LiMgSc8Au2Zn4 (P2/m) by PBEsol -> volume 19 Å³ per atom
C14H12Cl6Si2 (P-1), pressurized to 1 GPa by r²SCAN+D3(BJ) (remark: doubtful: the cell isn't fully relaxed) -> volume 12 Å³ per atom [lab value: C14H12Cl6Si2 (P-1) at ambient pressure: volume 13.78 Å³/atom (293 K, diffraction)]
TaVS4 (C2/m) by rVV10 -> volume 19 Å³ per atom
CH4N2S (P21/c), at 2 GPa by r²SCAN+D4 -> volume 10 Å³ per atom [lab value: CH4N2S (P21/c) at ambient pressure: volume 11.88 Å³/atom (diffraction)]
Li2AlH5 (P4/mmm) by PBEsol -> volume 10 Å³ per atom
AgCd2AlSe4 (P1), ordered, space group P1, 50% unlike pairs by r2SCAN -> volume 27 Å³ per atom
SnTe2 (P6_3mc), uniaxial [0001] strain of -3% by rev-vdW-DF2 (remark: doubtful: it relaxed to a cell whose proportions differ from the given one's by over 8%) -> volume 31 Å³ per atom
C3H6O (P2_1/c) by r²SCAN+rVV10 -> volume 8 Å³ per atom [lab value: volume 8.91 Å³/atom (100 K, diffraction)]
V7Cu (I4/mmm) by MACE-MPA-0 (machine-learned potential) -> volume 13 Å³ per atom
In2Li2SrP2 (R-3m) by PBEsol -> volume 21 Å³ per atom
Mg3Be2Se4Te (Imm2) by PBEsol -> volume 23 Å³ per atom
Pb4MnSe2Te3 (I4mm), -2.4% equibiaxial strain in (001) by HSE06 (remark: not the ground state) -> volume 30 Å³ per atom
FeCo5Li2 (I4/mmm), uniaxial [100] strain of -2.4% by PET-OMat-S (machine-learned potential) -> volume 11 Å³ per atom
FePt3 (I4/mmm) by r²SCAN+rVV10 -> volume 15 Å³ per atom [lab value: FePt3 (Pm-3m): volume 14.42 Å³/atom (diffraction)]
MgGa2Te4 (I422) by BEEF-vdW -> volume 31 Å³ per atom
K2NiF4 (I4/mmm) by PBEsol (remark: not the ground state) -> volume 15 Å³ per atom [lab value: volume 14.99 Å³/atom (diffraction)]